{"compound": "wurtzite SiGe", "space_group": "P63mc, hexagonal", "system": "P = 2 GPa", "experimental value": "Si0.5Ge0.5 (diamond-type random alloy, Fd-3m): highest zone-centre phonon 490 cm⁻¹ (film, 300 K, Raman scattering)", "method": "GFN1-xTB (tight binding)", "remark": "without LO-TO splitting", "highest optical phonon frequency at Γ [cm-1]": 348}
{"compound": "Be2CdZn2S5", "space_group": "R3m, rhombohedral", "method": "r2SCAN+SOC", "m_e* [m_e]": 0.27}
{"compound": "Sc2GeSe", "space_group": "R-3m, rhombohedral", "method": "HISS", "calculated VBM–CBM gap [eV]": 0.00}
{"compound": "BaCu3O4", "space_group": "Cmmm, orthorhombic", "method": "sX-LDA", "remark": "doubtful", "magnetic moment per atom [μB per atom]": 0.12}
{"compound": "Co7Ge", "space_group": "Fm-3m", "method": "MS-B86bl", "ΔH_f [eV per atom]": -0.09}
{"compound": "ZnCdSn3O8", "space_group": "Cm, monoclinic", "system": "+0.5% [010] uniaxial strain", "method": "PBEsol", "lowest optical phonon frequency at Γ (imaginary shown as negative) [cm-1]": 95.83}
{"compound": "YSc3In2N6", "space_group": "P3m1", "system": "+1.5% biaxial strain in the (10-10) plane", "method": "r2SCAN", "remark": "without LO-TO splitting", "highest optical phonon frequency at Γ [cm-1]": 622}
{"compound": "copper metasilicate", "space_group": "R-3, rhombohedral", "method": "r2SCAN", "mean density of states in a window of roughly ±0.2 eV centred on E_F [states/eV per atom]": 0.548, "spin polarisation near the Fermi level [%]": -100, "maximum atom-resolved spin moment [μB]": 0.680}
{"compound": "CaLaAgGa", "space_group": "F-43m, cubic", "system": "lattice fixed to that of CaLaCuGa", "method": "r2SCAN", "remark": "without LO-TO splitting", "highest optical phonon frequency at Γ [cm-1]": 183}
{"compound": "In2Al3As2Sb3", "space_group": "R3m, rhombohedral", "method": "SevenNet-0 (machine-learned potential)", "ΔH_f [eV per atom]": -0.21}
{"compound": "Hf3Si2", "space_group": "P4/mbm, tetragonal", "system": "+0.5% (001) biaxial strain", "method": "r2SCAN", "remark": "without LO-TO splitting", "highest optical phonon frequency at Γ [cm-1]": 410}
{"compound": "InGa6P7", "space_group": "Imm2", "system": "+2.4% biaxial strain in the (001) plane", "method": "PBEsol", "lowest optical phonon frequency at Γ (imaginary shown as negative) [cm-1]": 59.94}
{"compound": "Na2MgTiTe4", "space_group": "P2/m", "method": "PBEsol", "remark": "without LO-TO splitting", "highest optical phonon frequency at Γ [cm-1]": 245}
{"compound": "In4AlSb5", "space_group": "I-4m2, tetragonal", "method": "r2SCAN+rVV10", "calculated smallest direct gap [eV]": 0.354}
{"compound": "CdPb3S3Se", "space_group": "R3m, rhombohedral", "method": "SOGGA", "calculated smallest direct gap [eV]": 1.211}
{"compound": "zincblende cadmium selenide", "system": "+1.5% [110] uniaxial strain", "method": "N12", "elastic strain energy [meV/atom]": 0.807, "applied uniaxial stress (σ > 0 for tension) [GPa]": 0.693}